- CSe2 in P42/mnm, at 4.5 GPa: LDA (remark: doubtful) hole mass (harmonic mean over directions) 0.452 m_e
- Lu2InGaC2O2 in P3m1: WC hole mass (harmonic mean over directions) 0.491 m_e
- BaSe2O in P-421m: M06-SX calculated band gap 1.3 eV
- Pb5STe4 in R-3m: PBEsol energy of formation -0.4 eV/atom
- cesium sodium hafnium telluride (Cs2Na2HfTe4) in C222: r²SCAN (remark: doubtful) mean electron mass 1.33 m_e
- palladium fluoride (PdF3) in R-3c: PBEsol volume 13 Å³/atom; vs expt.: volume = 12.78 Å³/atom (diffraction)
- Cu3AgCd2Si2S4Te4 in C2: PBEsol+D3(BJ) (remark: doubtful: it includes the strain energy of another functional's geometry) energy of formation -0.2 eV/atom
- CsNa2TaSe4 in I-42m: PBEsol lowest optical phonon at the zone centre (negative if imaginary) 35.29 cm⁻¹